* monoclinic Al$_{2}$Mo$_{3}$O$_{12}$ (P2$_{1}$/c): r2SCAN0 energy of formation -2.42 eV/atom
* rock-salt BaSe (Fm-3m): DFT (r2SCAN) elastic constant C33 88.2 GPa, elastic constant C44 16.4 GPa, elastic constant C66 16.4 GPa
* tetragonal YPO$_{4}$, on the r2SCAN structure: DD-r2SCANH with spin-orbit coupling theoretical band gap 9.74 eV; vs experiment: optical gap 8.55 eV (powder, 7 K, exciton peak in VUV luminescence excitation spectrum)
* monoclinic KSb$_{5}$S$_{8}$ (Pc): MS2 energy of formation -0.44 eV/atom
* cubic MnPd (Pm$\bar{3}$m): r2SCAN0 spin moment of Mn 4.47 μB; vs experiment: MnPd (CuAuI type, P4/mmm): ordered moment 4.4 μB (for Mn, 298 K, neutron diffraction)
* B19 TiPt (Pmma): OFR2 net moment 0.00 μB/atom
* columbite CoNb$_{2}$O$_{6}$: DFT (PBE) volume 11.5 Å³/atom; vs experiment: volume 11.32 Å³/atom (diffraction)
* 3R-ZrCl2 (R3m): optB88-vdW energy of formation -1.94 eV/atom; vs experiment: ZrCl2 (phase not stated): formation enthalpy -502 kJ/mol (298.15 K)
* alpha-Sn (Fd-3m): DFT (r2SCAN) (remark: without LO-TO splitting) top optical phonon 188 cm-1; vs experiment: Sn (alpha (diamond cubic), Fd-3m): highest zone-centre phonon 196.7 cm⁻¹ (film, 300 K, Raman mapping)
* EuF2 (Fm-3m): r2SCAN+rVV10 isotropic shear modulus 33.3 GPa, isotropic Young's modulus 87.8 GPa, isotropic Poisson's ratio 0.319, elastic constant C11 128 GPa, elastic constant C12 57.6 GPa, elastic constant C13 57.6 GPa; vs experiment: shear modulus 30.79 GPa (fluorite, single crystal, 300 K, Hill average of single-crystal constants, ultrasonic pulse), Poisson's ratio 0.294 (fluorite, single crystal, 300 K, Hill average of single-crystal constants, ultrasonic pulse), C11 107.4 GPa (fluorite, single crystal, 300 K, ultrasonic), C12 50.1 GPa (fluorite, single crystal, 77 K, ultrasonic)
* α-CuN$_{3}$: revPBE (remark: of the electrons alone, at long wavelengths) refractive index 1.55, birefringence 0.786
* BiMnO3 (C2/c): LAK volume 12.9 Å³/atom
* alpha-SnSe (Pnma), on the r2SCAN+D4 structure: DFT (r2SCAN) electronic permittivity 13.6; vs experiment: electronic permittivity 16 (single crystal, along c, 295 K, far-infrared reflectance)
* monoclinic NbF$_{5}$ (C2/m): MACE-MPA-0 (a learned potential that was trained on PBE), at its own relaxed structure and not DFT's energy of formation -2.98 eV/atom; vs experiment: formation enthalpy -1813.8 kJ/mol (298 K)
* D8m Cr$_{5}$Si$_{3}$: MS2 (remark: in its own antiferromagnetic order) net moment 0.00 μB/atom
* 9R-BaRuO$_{3}$: r2SCAN0 spin moment of Ru 1.13 μB
* rock salt RbCl: PBE+D3 elastic constant C33 39.7 GPa, elastic constant C44 4.6 GPa, elastic constant C66 4.6 GPa; vs experiment: C44 4.65 GPa (NaCl structure, single crystal, 298 K, adiabatic, ultrasonic)
* C14 TiMn$_{2}$: optB88-vdW lattice constant a 4.712 Å, lattice constant c 7.797 Å; vs experiment: a = 4.81, c = 7.88 Å (MgZn2 type (C14))
* GaN: r2SCANh theoretical least direct gap 3.13 eV; vs experiment: band gap 3.4 eV (2H)
* buetschliite (K$_{2}$Ca(CO$_{3}$)$_{2}$): B3LYP volume 14.3 Å³/atom; vs experiment: volume 13.83 Å³/atom (diffraction)
* double hexagonal close-packed La: revTPSS volume 35.4 Å³/atom; vs experiment: volume 37.42 Å³/atom (diffraction)
* zinc blende MgS: HSEsol energy of formation -1.57 eV/atom; vs experiment: MgS (Fm-3m): formation enthalpy -346 kJ/mol, or -1.793 eV/atom (298.15 K)
* Ti$_{2}$GeC MAX phase (P6$_{3}$/mmc): DFT (PBEsol) elastic constant C33 310 GPa, elastic constant C44 129 GPa, elastic constant C66 113 GPa
* α-Mn$_{2}$SiO$_{4}$: B3LYP theoretical band gap 4.02 eV